compound & symmetry & system & experiment & method & remark & result \\
\hline
Pb2ZrTiO6 & P4mm & - & - & SevenNet-0 (machine-learned potential) & - & total energy with respect to the Pmm2 structure -9.30 meV per atom \\
Pt2GeSi & Pmn21 & under biaxial strain of +2% in the (010) plane & - & r2SCAN+SOC & - & calculated E_gap 0.00 eV \\
Ti2Sn & P63/mmc & - & - & PBE & doubtful & electronic density of states near the Fermi level (within about 0.2 eV) 0.604 states/eV per atom \\
AlTaO4 & C2/c & - & - & PET-OMat-S (machine-learned potential) & doubtful; without LO-TO splitting & maximum zone-center phonon frequency (no LO-TO splitting) 798 cm⁻¹ \\
MgRuP2 & R3m & - & - & vdW-DF & - & avg. Fermi velocity v_F 3.079 10⁵ m/s \\
RuCo4Ni2 & Cm & under biaxial strain of -0.8% in the (010) plane & - & PET-OMat-S (machine-learned potential) & - & total energy per atom referenced to zero strain 1.662 meV per atom; mean in-plane normal stress in the tension-positive convention -2.931 GPa \\
CaZrPd2Pb & Cmmm & at 3 GPa & - & PET-OMAD-S (machine-learned potential) & - & cell volume per atom 19.9 Å^3/atom \\
MgZnSe2 & P63mc & +3.6% (0001) biaxial strain, out-of-plane dimension fixed & - & PET-OMat-S+D3(BJ) (machine-learned potential) & - & min. optical phonon freq. at Γ (imag. as negative) 36.34 cm⁻¹ \\
low cristobalite (SiO2) & - & uniaxial strain ∥ [001]: -0.5% & - & PBE & - & total energy per atom referenced to zero strain 0.150 meV per atom; tension-positive uniaxial stress -0.234 GPa \\
Cu2Ga2SeSTe2 & - & two-dimensional structure & - & PBEsol+D3(BJ) & - & electronic density of states near the Fermi level (within about 0.2 eV) 0.234 states/eV per atom \\
SeS & C2 & ordered C2 structure with 33% unlike-atom pairs & - & optB86b-vdW & - & calculated minimum direct energy gap 1.234 eV \\
simple cubic Sb & - & at 1 GPa & Sb (Pm-3m) at ambient pressure: volume = 31.55 Å³/atom (diffraction) & PET-MAD-S 1.6 (machine-learned potential) & - & cell volume per atom 28.7 Å^3/atom \\
GeSn7 & P-43m & uniaxial strain ∥ [110]: +0.8% & - & optB88-vdW & - & electronic density of states near the Fermi level (within about 0.2 eV) 0.105 states/eV per atom; total energy per atom referenced to zero strain 0.347 meV per atom; tension-positive uniaxial stress 0.410 GPa \\
CuRuRhNi & F-43m & - & - & PET-OMat-S (machine-learned potential) & - & C11 144.2 GPa; C12 240.2 GPa; C44 105.5 GPa \\
CuAu-I ordered InGaAs2 & - & - & - & SevenNet-l3i5 (machine-learned potential) & - & cell volume per atom 26.7 Å^3/atom \\
GaAl2B2As5 & Imm2 & -3% uniaxial strain along [100] & - & WC & - & calculated E_gap 0.23 eV \\